Formula, Symmetry, System, Functional, Remark, Result, expt.
Lu2Hf2O5Se2, I4/mmm, on the lattice of La2Hf2O5Se2, DD-RSH-CAM, -, calculated E_g^dir 3.857 eV, -
Cs2K2OCl2, I4/mmm, -, hybrid DFT (HSE06), -, calculated E_g^dir 2.509 eV, -
Al3GaN4, Pm, -, hybrid DFT (HSE06), -, calculated E_g^dir 4.957 eV, "Al3GaN4 (alloy, P63mc): band gap 5.2 eV (film, doped, 295 K, photoluminescence)"
Ag2BaSSiTe3, Cm, -, DFT (r2SCAN), -, calculated E_g^dir 1.021 eV, -
FNO, P212121, -, HSE06+D3(BJ), doubtful: it relaxed to a cell whose proportions differ from the given one's by over 8%, calculated E_g^dir 5.507 eV, -
HfS4Sn, P3m1, "(0001) biaxial strain, ε = +0.75%", PBE0-1/3, -, calculated E_g^dir 3.881 eV, -
wurtzite AsGa, -, -, WC, -, calculated E_g^dir 0.290 eV, "AsGa (cubic, F-43m): band gap 1.42 eV (direct)"
ClInS, P21/m, -, HSE06+D3, -, calculated E_g^dir 3.402 eV, -
Al3InSb4, I-42m, "(100) biaxial strain, ε = +1%", MVS, -, calculated E_g^dir 1.888 eV, -
K2LiNaSSe, Pmm2, "(100) biaxial strain, ε = -0.5%", WC, -, calculated E_g^dir 2.513 eV, -
Pb4SSe2Te, P-4m2, -, HISS+SOC, -, calculated E_g^dir 0.750 eV; directional harmonic mean hole mass ⟨1/m_h*⟩⁻¹ 0.373 mₑ, -
CdPb2SnTe4, R-3m, -, DFT (LDA), -, calculated E_g^dir 0.490 eV, -